Simulation summary

Bi1 Pb11 (Pmm2), +1.6% [001] uniaxial strain, lateral dimensions fixed by optB88-vdW (remark: doubtful: the k-mesh, or the interpolation on it, may be too coarse) → strain energy 1.743 meV atom⁻¹, σ_uniaxial (tensile > 0) 0.940 GPa
4H-silicon carbide (P6_3mc), +3% biaxial strain in (0001), no Poisson relaxation by DFT-PBE (remark: without LO-TO splitting) → top zone-centre optical mode 861 cm^-1 [experiment: unstrained SiC (3C (zinc blende), F-43m): highest zone-centre phonon = 797.5 cm⁻¹ (292 K, FTIR reflectance)]